DFT results

| formula | symmetry | system | experiment | functional | result |
|---|---|---|---|---|---|
| ZrNi2Si2 | I4/mmm | Mn substituting for Ni, 1 in 10 | - | HSE06 hybrid DFT | density of electronic states g(E) within roughly 0.4 eV on either side of the Fermi level 0.366 states/eV per atom |
| Pb<sub>3</sub>InZr<sub>5</sub> | P6<sub>3</sub>/mcm | Ga<sub>In</sub> center, 1 in 4 | - | optPBE-vdW | density of electronic states g(E) within roughly 0.4 eV on either side of the Fermi level 0.687 states/eV per atom |
| ZrSb | Cmcm | V<sub>Zr</sub><sup>0</sup> center (10-fold site), 36-atom cell | - | SOGGA | density of electronic states g(E) within roughly 0.4 eV on either side of the Fermi level 0.676 states/eV per atom |
| WTiC2 | Pmm2 | - | - | HSE12s | density of electronic states g(E) within roughly 0.4 eV on either side of the Fermi level 0.487 states/eV per atom |
| Mo<sub>2</sub>TiZrSi<sub>4</sub> | Pmm2 | V<sub>Ti</sub><sup>0</sup> center, 32-atom cell | - | r2SCAN meta-GGA | density of electronic states g(E) within roughly 0.4 eV on either side of the Fermi level 0.614 states/eV per atom |
| Sc3Cu2Al | P4/mmm | - | - | BLYP | density of electronic states g(E) within roughly 0.4 eV on either side of the Fermi level 0.773 states/eV per atom |
| CuY<sub>3</sub> | P4/mmm | Au<sub>Cu</sub> center, 12.5% Au | - | r2SCAN meta-GGA | density of electronic states g(E) within roughly 0.4 eV on either side of the Fermi level 1.262 states/eV per atom |
| ZrIr2Pd | P4/mmm | - | - | DFT-LDA | density of electronic states g(E) within roughly 0.4 eV on either side of the Fermi level 0.701 states/eV per atom |
| ZrPd2Cu | Pmmn | Ta substituting for Zr, 1 in 8 | - | r2SCAN meta-GGA | density of electronic states g(E) within roughly 0.4 eV on either side of the Fermi level 0.406 states/eV per atom |
| TiNi2Si6 | P-3m1 | neutral Si vacancy (next to 1 Ni, 3 Si and 3 Ti), 36-atom cell | - | HSE06 hybrid DFT | density of electronic states g(E) within roughly 0.4 eV on either side of the Fermi level 0.234 states/eV per atom |
| MoW<sub>3</sub>Nb<sub>3</sub>Ta | R3m | vanadium at the Ta position, 1 in 4 | - | r2SCAN meta-GGA | density of electronic states g(E) within roughly 0.4 eV on either side of the Fermi level 0.729 states/eV per atom |
| Pt3Al | I4/mcm | Pb substituting for Pt (site 1 of 2), 1 in 24 | - | r2SCAN meta-GGA | density of electronic states g(E) within roughly 0.4 eV on either side of the Fermi level 0.398 states/eV per atom |
| Sn<sub>2</sub>YMg | I4/mmm | Mg<sub>Sn</sub><sup>0</sup> center, 36-atom cell | - | GGA-PBEsol | density of electronic states g(E) within roughly 0.4 eV on either side of the Fermi level 0.494 states/eV per atom |
| Ga<sub>4</sub>Mg<sub>6</sub>Ba | P-6m2 | V<sub>Ga</sub><sup>0</sup> center (9-fold site), 33-atom cell | - | HISS | density of electronic states g(E) within roughly 0.4 eV on either side of the Fermi level 0.291 states/eV per atom |
| TlCa<sub>3</sub>N | Pm-3m | - | - | optB88-vdW | density of electronic states g(E) within roughly 0.4 eV on either side of the Fermi level 0.699 states/eV per atom |
| AlGa<sub>2</sub>Ca | Pnma | Ga<sub>Al</sub><sup>0</sup> center, 32-atom cell | - | r2SCAN meta-GGA | density of electronic states g(E) within roughly 0.4 eV on either side of the Fermi level 0.285 states/eV per atom |
| Ti4FeCoIn2 | P-1 | - | - | HSE06 hybrid DFT | density of electronic states g(E) within roughly 0.4 eV on either side of the Fermi level 0.561 states/eV per atom |
| Sc<sub>6</sub>SeS<sub>5</sub> | C2/m | - | - | r2SCAN+SOC | density of electronic states g(E) within roughly 0.4 eV on either side of the Fermi level 0.506 states/eV per atom |
| PdCoSi<sub>4</sub> | R-3m | V<sub>Pd</sub><sup>0</sup> center, 24-atom cell | - | GGA-PBEsol | density of electronic states g(E) within roughly 0.4 eV on either side of the Fermi level 0.296 states/eV per atom |
| 4Hb-tantalum disulfide | - | Na<sub>Ta</sub> center (site 2 of 2), 1 in 12 | - | BEEF-vdW | density of electronic states g(E) within roughly 0.4 eV on either side of the Fermi level 0.519 states/eV per atom |
| ZnPt<sub>2</sub>MgSr | I-4m2 | Ca<sub>Sr</sub> center, 1 in 5 | - | WC | density of electronic states g(E) within roughly 0.4 eV on either side of the Fermi level 0.342 states/eV per atom |
| Al<sub>3</sub>Co | Cmcm | Al<sub>Co</sub><sup>0</sup> center, 24-atom cell | - | vdW-DF-cx | density of electronic states g(E) within roughly 0.4 eV on either side of the Fermi level 0.340 states/eV per atom |
| La3IrIn3Sn2 | P31m | neutral La vacancy, 27-atom cell | - | N12 | density of electronic states g(E) within roughly 0.4 eV on either side of the Fermi level 0.523 states/eV per atom |
| Ta<sub>3</sub>HfN<sub>6</sub> | P2<sub>1</sub>/m | V<sub>N</sub><sup>0</sup> center (site 5 of 6), 40-atom cell | - | GGA-PBEsol | density of electronic states g(E) within roughly 0.4 eV on either side of the Fermi level 0.227 states/eV per atom |
| Pt4S4Se3Te | Pm | - | - | HSEsol | density of electronic states g(E) within roughly 0.4 eV on either side of the Fermi level 0.093 states/eV per atom |
| BaSr2Ag6 | P6/mmm | - | - | GGA-PBEsol | density of electronic states g(E) within roughly 0.4 eV on either side of the Fermi level 0.399 states/eV per atom |
| Al<sub>10</sub>Cu<sub>2</sub>Mo<sub>3</sub>W | Cmmm | - | - | r2SCAN+SOC | density of electronic states g(E) within roughly 0.4 eV on either side of the Fermi level 0.131 states/eV per atom |
| silicon carbide | C2 | - | - | GFN1-xTB (tight binding) | density of electronic states g(E) within roughly 0.4 eV on either side of the Fermi level 0.213 states/eV per atom |
| ZnAg<sub>2</sub>La<sub>5</sub> | I4/mcm | La<sub>Ag</sub><sup>0</sup> center, 32-atom cell | - | HSE03 | density of electronic states g(E) within roughly 0.4 eV on either side of the Fermi level 0.951 states/eV per atom |
| Ti2MnRh2CuGa2 | P-4m2 | neutral Cu vacancy, 32-atom cell | - | r2SCAN meta-GGA | density of electronic states g(E) within roughly 0.4 eV on either side of the Fermi level 0.399 states/eV per atom |
| Au<sub>3</sub>Pd | Pmm2 | H<sub>i</sub><sup>0</sup> center, 32-atom cell | - | GGA-PBEsol | density of electronic states g(E) within roughly 0.4 eV on either side of the Fermi level 0.351 states/eV per atom |
| perovskite calcium ferrate(IV) | Pnma | - | ordered moment = 3.5 μB (for Fe, the larger of two Fe moments, in a spiral model, at 15 K, by neutron diffraction, on a powder) | r2SCAN+rVV10 | density of electronic states g(E) within roughly 0.4 eV on either side of the Fermi level 0.175 states/eV per atom; spin polarization near the Fermi level 3.86 %; maximum spin magnetic moment on a single atom 3.246 μB |